{"formula": "In3AlP3As", "sg": "Cm", "case": "neutral F interstitial, 32-atom cell", "xc": "DFT (r2SCAN)", "calculated max. energy gap near E_F [eV]": 1.382, "calculated HOMO-LUMO energy gap ΔE_HL [eV]": 0.000}
{"formula": "MgZn6O7", "sg": "#8", "case": "neutral H interstitial (H_i), periodic cell with 28 atoms", "xc": "DFT (r2SCAN)", "calculated max. energy gap near E_F [eV]": 1.328, "calculated HOMO-LUMO energy gap ΔE_HL [eV]": 0.000}
{"formula": "Na2AgTlF6", "sg": "R3", "xc": "evGW@r2SCAN", "calculated max. energy gap near E_F [eV]": 5.553, "calculated HOMO-LUMO energy gap ΔE_HL [eV]": 5.553}
{"formula": "In3Ga4P7", "sg": "R3m", "case": "Sn substituting for Ga (site 4 of 4), 1 in 12", "xc": "DFT-PBEsol", "remark": "doubtful: it relaxed to a cell whose proportions differ from the given one's by over 8%", "calculated max. energy gap near E_F [eV]": 0.431, "calculated HOMO-LUMO energy gap ΔE_HL [eV]": 0.000}
{"formula": "In3TeSeS", "sg": "#156", "case": "neutral vacant S site (Va_S) (site 1 of 2), periodic cell with 36 atoms", "xc": "r2SCAN+D3(BJ)", "calculated max. energy gap near E_F [eV]": 0.423, "calculated HOMO-LUMO energy gap ΔE_HL [eV]": 0.423}
{"formula": "CsKNa2Te2", "sg": "#12", "xc": "hybrid DFT (HSE06)", "calculated max. energy gap near E_F [eV]": 2.814, "calculated HOMO-LUMO energy gap ΔE_HL [eV]": 2.814}
{"formula": "RbCuMnTe2", "sg": "#44", "case": "neutral Te-on-Mn antisite (Te_Mn), periodic cell with 30 atoms", "xc": "DD-RSH-CAM", "calculated max. energy gap near E_F [eV]": 1.149, "calculated HOMO-LUMO energy gap ΔE_HL [eV]": 1.149, "net spin magnetisation per cell [μB]": 5, "highest spin magnetic moment among all atomic sites [μB]": 4.549}
{"formula": "BiNbO4 (bismuth niobate)", "sg": "#2", "measured": "optical gap = 3.36 eV (at an unstated temperature, by diffuse reflectance, on a polycrystal)", "xc": "hybrid DFT (HSE06)", "calculated max. energy gap near E_F [eV]": 3.960, "calculated HOMO-LUMO energy gap ΔE_HL [eV]": 3.960}
{"formula": "BeZnSi2P4", "sg": "I-4", "case": "Cd substituting for Zn, 1 in 5", "xc": "mTASK", "calculated max. energy gap near E_F [eV]": 2.240, "calculated HOMO-LUMO energy gap ΔE_HL [eV]": 2.240}
{"formula": "MgZrF6", "sg": "Fm-3m", "xc": "sX-LDA", "calculated max. energy gap near E_F [eV]": 9.394, "calculated HOMO-LUMO energy gap ΔE_HL [eV]": 9.394}
{"formula": "LiCd2GaS4", "sg": "#121", "xc": "hybrid DFT (HSE06)", "calculated max. energy gap near E_F [eV]": 3.099, "calculated HOMO-LUMO energy gap ΔE_HL [eV]": 3.099}
{"formula": "chalcopyrite silver gallium sulfide", "sg": "#122", "case": "Cu at the Ga position (Cu_Ga), on 1 of 8 sublattice sites", "measured": "undoped AgGaS2 (I-42d): band gap = 2.62 eV (298 K)", "xc": "DFT-PBEsol", "remark": "doubtful: the moment doesn't fit the electron count, so bands are partly filled on this k-mesh", "calculated max. energy gap near E_F [eV]": 0.811, "calculated HOMO-LUMO energy gap ΔE_HL [eV]": 0.000}
{"formula": "Cs2TiBr5I", "sg": "#107", "case": "neutral vacant Ti site (Va_Ti), periodic cell with 36 atoms", "xc": "DFT-PBEsol", "calculated max. energy gap near E_F [eV]": 0.865, "calculated HOMO-LUMO energy gap ΔE_HL [eV]": 0.865}
{"formula": "Ge3Si", "sg": "Pmma", "case": "Pb substituting for Ge (site 3 of 3), 1 in 24", "xc": "hybrid DFT (HSE06)", "calculated max. energy gap near E_F [eV]": 0.757, "calculated HOMO-LUMO energy gap ΔE_HL [eV]": 0.757}
{"formula": "CdHg2ZnS4", "sg": "#121", "case": "Ga at the Zn position (Ga_Zn), on 1 of 4 sublattice sites", "xc": "DFT-PBEsol", "calculated max. energy gap near E_F [eV]": 0.274, "calculated HOMO-LUMO energy gap ΔE_HL [eV]": 0.000}
{"formula": "Ba2WO5", "sg": "#62", "measured": "band gap = 3.9 eV (powder, UV-vis diffuse reflectance)", "xc": "DD-r2SCANH", "calculated max. energy gap near E_F [eV]": 5.185, "calculated HOMO-LUMO energy gap ΔE_HL [eV]": 5.185}
{"formula": "In2GaAlP4", "sg": "Amm2", "case": "Si substituting for P (next to 2 Ga and 2 In), 1 in 24", "measured": "undoped Al0.25Ga0.25In0.5P (alloy, F-43m): band gap = 2.25 eV (disordered alloy, at direct-indirect crossover composition)", "xc": "hybrid DFT (HSE06)", "calculated max. energy gap near E_F [eV]": 1.750, "calculated HOMO-LUMO energy gap ΔE_HL [eV]": 0.000}
{"formula": "MgNiO3", "sg": "#148", "case": "neutral O interstitial (O_i), periodic cell with 40 atoms", "xc": "HSEsol", "calculated max. energy gap near E_F [eV]": 2.646, "calculated HOMO-LUMO energy gap ΔE_HL [eV]": 2.646}
{"formula": "scandium aluminate perovskite", "case": "Mo at the Al position (Mo_Al), on 1 of 8 sublattice sites", "xc": "DFT (r2SCAN)", "remark": "doubtful", "calculated max. energy gap near E_F [eV]": 2.440}
{"formula": "Mg3Zn4Se7", "sg": "R3m", "case": "neutral Se vacancy (site 4 of 7), 42-atom cell", "xc": "HISS", "calculated max. energy gap near E_F [eV]": 2.585, "calculated HOMO-LUMO energy gap ΔE_HL [eV]": 2.585}
{"formula": "BaGa2O4 (barium gallate)", "sg": "#9", "case": "Al at the Ga position (Al_Ga) (site 1 of 2), on 1 of 8 sublattice sites", "xc": "optB88-vdW", "calculated max. energy gap near E_F [eV]": 3.043, "calculated HOMO-LUMO energy gap ΔE_HL [eV]": 3.043}
{"formula": "InGa5Al2As8", "sg": "#160", "case": "neutral In-on-Ga antisite (In_Ga) (site 3 of 5), periodic cell with 48 atoms", "xc": "r2SCAN+D3(BJ)-ATM", "calculated max. energy gap near E_F [eV]": 0.662, "calculated HOMO-LUMO energy gap ΔE_HL [eV]": 0.662}
{"formula": "molybdenum trioxide-II", "sg": "#11", "case": "In at the Mo position (In_Mo), on 1 of 8 sublattice sites", "measured": "undoped MoO3 (orthorhombic alpha-MoO3, Pnma): band gap = 3.2 eV", "xc": "SOGGA11", "remark": "doubtful", "calculated max. energy gap near E_F [eV]": 1.304}
{"formula": "Ca2Al2O5", "sg": "Ima2", "case": "Sb substituting for Ca, 1 in 8", "xc": "r2SCAN+D3(BJ)", "calculated max. energy gap near E_F [eV]": 2.072, "calculated HOMO-LUMO energy gap ΔE_HL [eV]": 1.212}